Calculated properties

## CsSc16Hf12B6S24 (P-6m2)
r2SCAN+rVV10 results
average volume per atom: 16.9 Å³ per atom

## tetragonal Zr₂O₂SeS (P4mm)
r2SCAN+rVV10 results
average volume per atom: 15.9 Å³ per atom

## TiWB2 (Cmcm)
DFT-r2SCAN results
average volume per atom: 10.2 Å³ per atom

## tetragonal CaLaN₃ (I4₁md)
DFT-r2SCAN results
average volume per atom: 15.1 Å³ per atom

## WO3 (P6mm)
DFT-r2SCAN results
average volume per atom: 15.2 Å³ per atom
experimental value: WO3 (P21/c): volume = 13.22 Å³/atom (diffraction)

## tetragonal Fe₅Te₄ (P4mm)
DFT-r2SCAN results
average volume per atom: 22.8 Å³ per atom

## Li2Ni2B (P4/mbm)
DFT-r2SCAN results
average volume per atom: 10.9 Å³ per atom

## hexagonal ScN (scandium nitride) (P6₃/mmc), NM calculation
r2SCAN+rVV10 results
average volume per atom: 11.4 Å³ per atom
experimental value: ScN (Fm-3m): volume = 11.39 Å³/atom (diffraction)

## rhombohedral YZrN₂ (R3̄m)
DFT-PBEsol results
average volume per atom: 12.9 Å³ per atom

## tetragonal Sm₂Zr₂O₅S₂ (I4/mmm)
DFT-r2SCAN results
average volume per atom: 17.1 Å³ per atom

## tetragonal Hf₂TiO₆ (P4₂/mnm)
DFT-r2SCAN results
average volume per atom: 11.8 Å³ per atom

## hexagonal Ti₂Mo₂GeC₃ (P6₃/mmc)
DFT-r2SCAN results
average volume per atom: 11.5 Å³ per atom

## monoclinic Hg₃Cd₄O₆(OH)Cl (P2₁/c)
r2SCAN+rVV10 results
average volume per atom: 15.4 Å³ per atom

## NiPdSi2 (P21/m)
DFT-r2SCAN results
average volume per atom: 13.4 Å³ per atom

## cubic SrIrAs (P2₁3)
DFT-r2SCAN results
average volume per atom: 23.3 Å³ per atom

## tetragonal Mg₇AlO₇ (P4/mmm)
DFT-r2SCAN results
average volume per atom: 9.9 Å³ per atom